formula, space group, case, experiment, theory, result
MgTiNi2, Fm-3m, -, -, PBEsol, bulk modulus 141 GPa
cubic Ni2AuAg, Fm-3m, -, -, PBEsol, formation energy 0.18 eV/atom
tetragonal Ti4WZn3, P4/mmm, -, -, r²SCAN, density of states within about 0.2 eV of the Fermi level 0.663 states/eV per atom
orthorhombic Zr5In3, Cmmm, -, -, HSE12s, density of states within about 0.2 eV of the Fermi level 0.669 states/eV per atom
orthorhombic NbWSiP, Imm2, -, -, HSE06, volume 15.2 Å³/atom
tetragonal Na2CdSnSe4, I-4, -, -, PBEsol, formation energy -0.70 eV/atom
stannite Cu2HgSnSe4, -, -, -, optPBE-vdW, formation energy -0.25 eV/atom
cubic TiMnRhGe, F-43m, under biaxial strain of +0.8% in the (001) plane, -, HISS, volume 13.1 Å³/atom
cubic WPdNi4, F-43m, -, -, r2SCAN+SOC, density of states within about 0.2 eV of the Fermi level 0.801 states/eV per atom
tetragonal TaCo2Al, P4/mmm, -, -, LDA, elastic constant C13 179.4 GPa; elastic constant C33 344.1 GPa; elastic constant C44 130.2 GPa; Poisson's ratio (Hill average) 0.309; longitudinal speed of sound in a polycrystal 5.755 km/s; transverse speed of sound in a polycrystal 3.028 km/s
orthorhombic HgZn3SeTe3, Amm2, -, -, PET-MAD-S 1.6 (machine-learned potential), formation energy -0.51 eV/atom
trigonal CaMg2Bi2, P-3m1, -, volume 29.76 Å³/atom (diffraction), r²SCAN, volume 30.1 Å³/atom